Calculated properties

[PBE] 2H-SiC [P6_3mc, no. 186]: shear modulus (Hill average) = 185.0 GPa, Young's modulus (Hill average) = 430.6 GPa, elastic constant C11 = 494.1 GPa, elastic constant C12 = 101.1 GPa, elastic constant C13 = 49.24 GPa [observed: SiC (phase not stated): Young's modulus 430 GPa (fibre); SiC (α, P63mc): shear modulus 179 GPa]
[optB88-vdW] W2SSe3 [P2/m], +1% biaxial strain in the (001) plane: volume = 21.1 Å³ per atom
[BLYP] Rb2PbCl6 [Fm-3m, no. 225]: shear modulus (Hill average) = 3.35 GPa, Young's modulus (Hill average) = 8.82 GPa, elastic constant C11 = 11.85 GPa, elastic constant C12 = 6.25 GPa, elastic constant C44 = 3.77 GPa
[r2SCAN] CeCuSn [P63mc]: net moment = 0.34 μB per atom [observed: saturation moment per atom 0.3333 μB (in a saturating field, 5 K, VSM magnetisation at 80 kOe)]
[WC] fluorite-type GeO2: energy relative to the Fd-3m structure = 165.3 meV/atom
[PBE] TiVSi4 [Amm2, no. 38]: volume = 13.7 Å³ per atom
[r2SCAN] NaLaTi2O6 [P4/mmm, no. 123] (remark: doubtful): energy of formation = -3.38 eV per atom
[PBE] MnFe2Pd2Ni7 [Pmm2, no. 25], -1.6% uniaxial strain parallel to [010]: density of states within about 0.4 eV of the Fermi level = 0.832 states/eV per atom, spin polarisation near the Fermi level = -44.23 %, largest spin moment on one atom = 3.487 μB, energy relative to the unstrained cell = 1.444 meV/atom, uniaxial stress, positive in tension = -2.291 GPa
[PBE] Pt3NiGeSi3 [Pm, no. 6]: density of states within about 0.2 eV of the Fermi level = 0.296 states/eV per atom
[PBEsol] Sn3GeSi2N8 [Pm], +1.5% biaxial strain in the (010) plane: volume = 14.0 Å³ per atom
[rev-vdW-DF2] MgSnZn2O4 [P-42m, no. 111], pressurized to 12 GPa (remark: doubtful): hole mass (harmonic mean over directions) = 1.696 m_e
[PBEsol] KAlZr2O6 [Amm2, no. 38], starting from the Amm2 structure: energy of formation = -2.88 eV per atom
[PBEsol] half-Heusler MnCuSb (remark: not the ground state): density of states within about 0.2 eV of the Fermi level = 0.491 states/eV per atom, mean Fermi velocity = 5.618 10⁵ m/s, spin polarisation near the Fermi level = -32.69 %, largest spin moment on one atom = 3.795 μB [observed: ordered moment 3.9 μB (cubic, for Mn, 4.2 K)]
[LAK] LiFePO4 [Pnma, no. 62], (001) in-plane biaxial strain of -0.5%: net moment = 0.57 μB per atom [observed: unstrained LiFePO4 (orthorhombic olivine, Pnma): saturation moment per atom 0.6286 μB (single crystal, in a saturating field, 5 K, pulsed-field magnetization)]
[HSE06] Cs3P [Fm-3m], at 2 GPa: theoretical band gap = 1.09 eV
[TPSS] HfTaN2 [P-6m2, no. 187]: theoretical band gap = 0.00 eV